Compound  Symmetry  Case  Theory  Remark  Result  experiment
Ag1 Cl6 Gd1 Rb2  #225  -  PBE+U  -  average volume per atom 31.6 Å³/atom  -
Mo2 S6 W1  -  2D sheet, biaxial strain ε∥ = +2.4%  rev-vdW-DF2  -  strain-induced change in total energy 17.83 meV atom⁻¹; avg. in-plane σ2D (tension > 0) 3.908 N/m  -
Nb2 O8 Ru1 W1  #47  -  GGA-PBEsol  -  average volume per atom 11.2 Å³/atom  -
B1 Nb4 P1 Te2  #164  -  GGA-PBE  -  unit-cell edge length a 3.608 angstrom; c-axis length 12.86 angstrom; ρ_calc 7.660 g/cm3; mean distance to the closest neighbouring atom 2.514 angstrom; smallest first-neighbour distance of phosphorus 2.425 angstrom; first-shell P bond distance (max.) 2.425 angstrom  -
high-temperature cubic Ni3Sn  -  -  GGA-PBE  -  DOS near EF (about ±0.2 eV) 0.727 states/eV per atom; ⟨vF⟩ 4.559 10⁵ m/s  -
In2 S4 Zn1  -  2D sheet  r²SCAN  doubtful  conduction band minimum below the vacuum level 4.12 eV  -
Mn2Fe5  R-3m  -  MACE-MPA-0 (machine-learned potential)  -  elastic constant C44 49.86 GPa; Poisson's ratio from the Hill-averaged bulk and shear moduli 0.183; speed of sound (longitudinal, polycrystalline) 4.336 km/s; polycrystalline transverse sound velocity 2.701 km/s; Debye characteristic temperature from elastic data 400.0 K  -
Al5 Co4 Ni1  #83  under biaxial strain of -2.4% in the (001) plane  GGA-PBE  -  average volume per atom 11.6 Å³/atom  -
As2 Ga1 N3  #156  -  GGA-PBEsol  -  E_form 0.36 eV per atom  -
Co6 Mo1 W1  #187  -  PET-OMat-S (machine-learned potential)  -  elastic constant C44 115.3 GPa  -
Al2 S3  #9  -  GGA-PBEsol  -  smallest first-neighbour distance of sulfur 2.182 angstrom; first-shell S bond distance (max.) 2.313 angstrom  -
Cd1 O4 Zn3  #8  -  HSE06@PBE  -  theoretical min. direct gap 1.938 eV  Cd1 O4 Zn3 (alloy, P63mc): band gap 2.46 eV (film, near-band-edge luminescence)
B4 Fe1 Ni3  #6  +5.4% shear, axes [010] and [001]  GGA-PBEsol  -  theoretical electronic band gap 0.00 eV  -
Ge2 O4 S2 Zr1  #1  -  PBE+U  -  theoretical min. direct gap 2.103 eV  -
Hf2 N2 S1  #164  -  SevenNet-l3i5 (machine-learned potential)  -  average volume per atom 14.4 Å³/atom  -
Al2 O6 Sr1 Zr1  #121  -  GGA-PBE  doubtful: it includes the strain energy of another functional's geometry  E_form -3.00 eV per atom  -
O2 Sn1  #5  under biaxial strain of -2% in the (001) plane  GGA-PBEsol  doubtful  hole effective mass (harmonic mean over directions) 6.293 m_e  -
La1 O3 Y1  #156  uniaxially strained by +2% along [11-20]  PET-OMAD-S+D3(BJ) (machine-learned potential)  -  average volume per atom 14.6 Å³/atom  -
Ag5 Br1 Cl4  #139  -  GGA-PBE  -  theoretical min. direct gap 2.341 eV  -
Bi1 Na1 O6 Ti2  #12  +2% equibiaxial strain in (100), other strain components zero  r²SCAN  -  theoretical electronic band gap 3.12 eV  unstrained Na0.5Bi0.5TiO3 (alloy, R3c): optical gap 3.03 eV (ceramic, direct-gap Tauc plot, UV-visible Tauc plot)
C1 Ge1 Pb2  #156  -  r²SCAN  -  average volume per atom 25.0 Å³/atom  -
Ge1 Mg1 O4 Sn2  #8  -  rev-vdW-DF2  -  unit-cell edge length a 4.823 angstrom; b-axis lattice constant 4.492 angstrom; c-axis length 11.45 angstrom; ρ_calc 5.415 g/cm3; mean distance to the closest neighbouring atom 2.026 angstrom; ∠(a, c) of the conventional cell 99.94 °  -
AlB5N6  P3m1  -  GGA-PBE  -  DOS near EF (about ±0.4 eV) 0.110 states/eV per atom  -
Ag2 Ga3  #164  -  GGA-PBEsol  -  theoretical electronic band gap 0.00 eV  -